Compound, Symmetry, Case, Functional, Remark, Result, experiment
Zr2SSe2Te, P3m1, "arsenic substitutional on selenium (site 4 of 4), 1/12 substitution", r2SCAN+D3(BJ), doubtful, DOS near EF (about ±0.4 eV) 0.316 states/eV per atom, -
GaP, -, "neutral gallium-site vacancy, P-rich limit, 32-atom supercell", PBE+D3(BJ), -, formation energy 3.7 eV, -
AlInP6O18, P1, -, MACE-MPA-0 (machine-learned potential), -, ΔHf -2.4 eV atom⁻¹, -
Bi2Sb2S3Te3, -, "neutral tellurium-site vacancy (site 2 of 3) in a sheet, 20-atom host supercell", PBE, -, thickness d from the bottommost to the topmost atom 7.429 Å; mean outward displacement of first-shell atoms from the defect site -0.093 Å; maximum host-atom displacement 0.420 Å, -
PdTeSe, P3m1, -, BLYP, -, DOS near EF (about ±0.2 eV) 0.435 states/eV per atom; Fermi-surface average of vF 5.795 10⁵ m/s, -
MgZnO2, -, "(110) film, about 8 Å thick ({100} on the underlying cubic axes), with Fe for the outermost Zn", PBE, -, DOS near EF (about ±0.2 eV) 0.451 states/eV per atom; spin polarization near the Fermi level -86.35 %; maximum atom-resolved spin moment 3.370 μB, -
ZrSe3, P21/m, "neutral Zr vacancy, 32-atom cell", PBE+D3(BJ), -, DOS near EF (about ±0.4 eV) 0.329 states/eV per atom, -
Bi2VAsO8, C2, "silicon substitutional on bismuth (site 2 of 2), 1/4 substitution", PBE, -, average bond length at the dopant site (8 nearest neighbors) 2.397 Å; volumetric strain based on volume per atom 2.492 %, -
CoNiIn2, P4/mmm, "(1 1 0) surface plane, 8.6 Å slab", LDA, -, work function φ 4.8 eV, -
Pt2Mo-type VNi2, Immm, "(010) surface, 8.8 Å film", PBEsol, -, work function φ 4.6 eV, -
FeMn, P4/mmm, "(1 0 1) surface plane, 11.9 Å slab", PBEsol, doubtful, mean NN distance 2.338 Å; height difference between the highest and lowest nuclei in the film 9.818 Å; minimum distance between any two atoms 2.315 Å, -
SrPb2F6, P-3m1, -, GLLB-SC, doubtful, conduction-band effective mass 1.08 m0, -
CaGa2GeTe, P6_3mc, -, PET-MAD-S 1.6 (machine-learned potential), -, wavenumber of the lowest-lying optical phonon at the Brillouin zone centre (negative if imaginary) 35.25 cm⁻¹, -
PtCdAl2, P-3m1, -, PBEsol, -, volume 20 Å³ per atom, -
Hf2S2SeTe, Pm, "two-dimensional structure, 1-layer", rev-vdW-DF2, -, ΔHf -1.3 eV atom⁻¹, -
CrMnAlSb, P2_1, "(0 0 1) surface plane, 9.9 Å slab", r2SCAN+rVV10, doubtful, work function φ 4.3 eV, -
FeCoO4, -, "vanadium substitutional on iron in a sheet, 1/6 substitution", LDA, -, DOS near EF (about ±0.4 eV) 0.661 states/eV per atom; spin polarization near the Fermi level -59.45 %; total magnetic moment per cell 14.87 μB; maximum atom-resolved spin moment 1.725 μB, -
CdBe4S3Se2, R3m, -, PBEsol, -, theoretical band gap 2.1 eV, -
MgCd, P3m1, "lithium substitutional on magnesium (site 2 of 3), 8.33% Li doping", LDA, -, DOS near EF (about ±0.4 eV) 0.365 states/eV per atom, -
Co, Fm-3m, "(0 0 1) surface plane, 5.3 Å slab", revPBE, doubtful: it includes the strain energy of another functional's geometry, surface energy 2.7 J/m², Co (Fm-3m): mean surface energy = 1.95 J/m² (solid at melting point)
half-Heusler TaRuSb, -, "neutral tantalum on the antimony site, vs. pure elements, 24 atoms/cell", SevenNet-l3i5 (machine-learned potential), -, formation energy 1.6 eV, -
Th2Ag, I4/mcm, "(1 0 1) surface plane, 9.1 Å slab", r2SCAN, -, work function φ 3.3 eV, -
BiSbSe2Te, C2/m, "two-dimensional structure, 2-layer", vdW-DF-cx, -, conduction band minimum below the vacuum level 4.8 eV, -
NaMgAs, P4/nmm, "neutral Mg vacancy, 48-atom cell, from the pure elements", MACE-MPA-0 (machine-learned potential), -, formation energy 1.8 eV, -
monoclinic HfO2, -, "(0 1 0) surface plane, 10.3 Å slab", HSE06@PBE, -, theoretical direct band gap 3.277 eV, "bulk HfO2 (monoclinic, P21/c): smallest direct gap = 5.61 eV (powder, 300 K, diffuse reflectance)"
CdTe, P3m1, "In substituting for Cd, 1 in 18", PBEsol, doubtful, ΔE_sub 0.8 eV, -
CdZnGeO4, Pmma, -, PBE, -, conduction-band effective mass 0.16 m0, -
TaNbC2, C2/m, "(0 1 0) surface plane, 4.7 Å slab", PBEsol, -, surface energy 3.7 J/m², -
TiNbAl6, Cmmm, "neutral aluminum-site vacancy (site 2 of 3), 48-atom host supercell", r2SCAN, -, DOS near EF (about ±0.4 eV) 0.385 states/eV per atom, -
MgSiO3, -, "slab model of the (100) surface, thickness ≈ 12 Å, indices referred to the ordered cell", vdW-DF-C09, -, conduction band minimum below the vacuum level 3.3 eV, -
Sn2PbSiGe4, Pm, "bismuth substitutional on tin (next to 4 Ge), 25% Bi doping", r2SCAN, -, unit-cell parameter a 7.072 Å; b lattice parameter 4.309 Å; length of lattice vector c 7.385 Å; average bond length at the dopant site (4 nearest neighbors) 2.766 Å; volumetric strain based on volume per atom 2.326 %, -
Tl2BiSbSe4, C2/m, "(010) surface, 6.3 Å film", PBEsol, -, mean NN distance 2.901 Å; height difference between the highest and lowest nuclei in the film 4.272 Å; minimum distance between any two atoms 2.763 Å, -